compound & symmetry & case & functional & remark & computed VBM–CBM gap [eV] & observed \\
\hline
hexagonal ScAgO$_{2}$ & P6$_{3}$/mmc, hexagonal & at 16 GPa & GW (G₀W₀@r2SCAN) & - & 3.74 & ScAgO2 (R-3m) at ambient pressure: optical gap 3.8 eV (powder, diffuse reflectance) \\
tetragonal Na4OBrI & #107 & - & HSE06 & - & 3.51 & - \\
3R-MoTe$_{2}$ & - & at 6 GPa & LDA & doubtful: the gap is so narrow that the bands may be crossed or inverted & 0.13 & MoTe2 (2H) at ambient pressure: band gap 1.0 eV (bulk, approximate value) \\
CdMgSTe & Pmm2 & -2.25% biaxial strain in the (100) plane, other dimensions held & HSE06 & - & 1.88 & - \\
ZrAgSi & P-6m2 & - & PBEsol & - & 0.00 & - \\
hexagonal HfNbCS & P-6m2, hexagonal & - & PBEsol+SOC & - & 0.00 & - \\
rhombohedral Li$_{4}$BaP$_{2}$ & R-3m, rhombohedral & at the lattice parameters of Li$_{4}$BaAs$_{2}$ & TASK & - & 1.92 & - \\
CaTlO6I & P312 & - & RS-DDH+SOC & - & 4.15 & - \\
B2 CoAl & Pm-3m & +1.5% shear strain between [001] and [110] & HSE06 & - & 0.00 & unstrained CoAl (Pm-3m): band gap 0 eV (metallic, no gap) \\
rhombohedral MgHg$_{2}$ZnSe$_{4}$ & R3m, rhombohedral & - & HISS+SOC & - & 1.18 & - \\
L12 Pt$_{3}$Ag & - & ε_[110] = -1%, uniaxial & PBEsol & - & 0.00 & - \\
rhombohedral AlInS$_{2}$ & R-3m, rhombohedral & - & PBEsol & - & 0.00 & - \\
tetragonal Ti$_{2}$Ge & I4/mcm, tetragonal & - & vdW-DF2 & - & 0.00 & - \\
rhombohedral NaNCO & R3m, rhombohedral & - & LAK & - & 4.76 & - \\
InGaAl3N5 & Imm2 & - & BEEF-vdW & - & 1.69 & - \\
CdCN2 & R-3m & +1.5% shear strain between [0001] and [11-20] & PBEsol & - & 2.20 & - \\